Computed values

DFT (r2SCAN) gives orthorhombic Pd₅AuAg₂ (Pbam) a density of states within about 0.4 eV of the Fermi level of 0.820 states/eV per atom.

DFT (r2SCAN) gives the (10-10) surface of Pd5Sn (R32) (4.2 Å film) a surface energy of 1.59 J/m2.

MACE-MPA-0 (machine-learned potential) predicts that orthorhombic LaLu₅IrTe₂ (Amm2) has a shear modulus (Hill average) of 26.06 GPa, a Young's modulus (Hill average) of 69.13 GPa, a highest zone-centre vibration of the computed cell of 126.5 cm⁻¹, a Poisson's ratio (Hill average) of 0.326, a longitudinal speed of sound in a polycrystal of 3.159 km/s and a transverse speed of sound in a polycrystal of 1.604 km/s.

r²SCAN+D3(BJ)-ATM+SOC predicts that substitutional Cd on the Tl site in orthorhombic TlPO₄ (Cmcm) (1 in every 6 substituted) (remark: doubtful: it includes the strain energy of another functional's geometry) has a substitution energy of 0.06 eV.

DFT (r2SCAN) gives a thin (101̄1)-oriented layer of Mn₃Sn₂ (~9 Å thick) (remark: not the ground state; doubtful: the result may owe much to the strain of another method's geometry) a work function of 4.52 eV.

DFT (r2SCAN) gives neutral antisite Zn on the Ru sublattice in tetragonal RuZnSn₄ (I4/mcm) (periodic cell with 24 atoms) a density of states within about 0.4 eV of the Fermi level of 0.399 states/eV per atom.

DFT (r2SCAN) predicts that the (110) surface of Ag7Cu (P4/mmm) (4.0 Å film) has a surface energy of 1.07 J/m2.

r²SCAN+SOC predicts that substitutional Pb on the Al site in rhombohedral Nb₃Mo₃PtAl (R3) (1 in every 4 substituted) (remark: doubtful: it includes the strain energy of another functional's geometry) has a substitution energy of 1.84 eV.

r²SCAN+D4 predicts that cubic CeO₂ has a volume of 13.3 Å³/atom. Experiment gives it a volume of 13.18 Å³/atom (298 K, diffraction).

DFT (PBEsol) gives tetragonal Li₂RaSnSe₄ (I4̄2m) an elastic Debye temperature of 196.1 K.

DFT (PBEsol) predicts that trigonal Co₂Ga₂Sn (P3̄m1) has a density of states within about 0.4 eV of the Fermi level of 0.732 states/eV per atom, a shear modulus (Hill average) of 62.09 GPa, a Young's modulus (Hill average) of 163.0 GPa, an elastic constant C11 of 231.4 GPa, an elastic constant C12 of 107.5 GPa and an elastic constant C13 of 83.98 GPa.

DD-r²SCANH predicts that substitutional Si on the S site in tungstenite (WS₂) (P6₃/mmc) (1 in every 16 substituted) (remark: doubtful: a hybrid seldom loses a moment, so this one has probably kept a false state from its start) has a theoretical widest gap near the Fermi level of 0.389 eV, a theoretical gap between filled and empty levels of 0.389 eV, a net spin moment of the cell of 0.000 μB and a largest spin moment on one atom of 0.017 μB. When undoped WS2 (2H, P63/mmc) is measured, the band gap is 1.4 eV (bulk, indirect).

DFT (PBEsol) gives the (11-20) surface of CsLi2BiBr6 (R-3) (3.5 Å film) an electron affinity of 5.19 eV.

hybrid DFT (HSE06) gives substitutional Si on the Ge site (4-fold site) in orthorhombic Ca₂Cu₄PtGe₃ (C222) (1 in every 9 substituted) a substitution energy of -0.04 eV.

DFT (r2SCAN) gives substitutional P on the Se site (site 1 of 3) in rhombohedral Zn₇S₄Se₃ (R3m) (1 in every 9 substituted) a lattice constant a of 3.873 Å, a lattice constant c of 67.12 Å, a mean distance from the doped site to its 4 nearest neighbours of 2.304 Å and a change in volume per atom of -0.690 %.

rev-vdW-DF2 predicts that substitutional Bi on the Cu site (site 1 of 3) in triclinic Cu₂C₃S₃ (P1̄) (doped with 12.5% bismuth) has a density of states within about 0.4 eV of the Fermi level of 0.168 states/eV per atom.